Q: What does DFT (PBEsol) give for Si<sub>2</sub>N<sub>2</sub>O (disilicon dinitride oxide) (Cmc2<sub>1</sub>) ((001) in-plane biaxial strain of -3%)?
A: The volume per atom is 11.3 Å³ per atom.
In the lab, unstrained Si2N2O (Cmc21) shows a volume of 11.70 Å³/atom (diffraction).

Task: estimate the DFT (PBEsol) result for antifluorite magnesium plumbide.
Answer: volume per atom 26.6 Å³ per atom
Experiment gives it a volume of 26.62 Å³/atom (diffraction).

Q: What does r2SCAN+rVV10 give for NbMoS<sub>3</sub>Se (P3m1)?
A: The average DOS within approximately ±0.2 eV of the Fermi level is 0.438 states/eV per atom.

Q: What does AM05 give for CdMg3O4 (P3m1)?
A: The volume per atom is 13.2 Å³ per atom.

Q: What does r2SCAN meta-GGA give for HgV<sub>2</sub>O<sub>4</sub> (I4<sub>1</sub>/a)?
A: The maximum local spin moment is 1.850 μ_B.

Task: estimate the DFT (PBE) result for Co (cobalt) (Im-3m).
Answer: average DOS within approximately ±0.2 eV of the Fermi level 1.497 states/eV per atom, average v<sub>F</sub> 3.219 10⁵ m/s, spin polarization around the Fermi energy -80.69 % and maximum local spin moment 1.852 μ_B
As measured, Co (Im-3m) has an ordered moment of 1.7 μB (film, for Co).

Task: estimate the r2SCAN meta-GGA result for In3GaN4 (Pm).
Answer: volume per atom 14.5 Å³ per atom

Task: estimate the DFT (PBEsol) result for BaInP (I4<sub>1</sub>md).
Answer: lattice parameter along the a axis 4.810 Å, cell parameter along the c axis 15.03 Å, density 5.410 g/cc, average nearest-neighbor distance 2.827 Å, minimum distance from Ba to its nearest neighbors 3.340 Å and maximum first-shell Ba–neighbour separation r<sub>max</sub> 3.693 Å

Task: estimate the optB86b-vdW result for MnPd (Pm-3m) (remark: not the ground state).
Answer: magnetization M 2.22 Bohr magnetons per atom

Task: estimate the r2SCANh result for KRbInCuCl<sub>6</sub> (F-43m).
Answer: theoretical smallest valence-to-conduction band gap at the same k-point 0.899 eV

Task: estimate the LDA+SOC result for ThAl<sub>2</sub> (P6/mmm) (ε = +2.4% along [0001], all other strain components zero).
Answer: average DOS within approximately ±0.2 eV of the Fermi level 0.203 states/eV per atom and average v<sub>F</sub> 3.812 10⁵ m/s

Task: estimate the DFT (PBEsol) result for a two-dimensional (2D) nanosheet of Al<sub>6</sub>Se<sub>5</sub>S (ε<sub>biax</sub> = +2% in plane).
Answer: E(ε) − E(0) 6.240 meV per atom and average in-plane stress (tensile positive) 1.774 N/m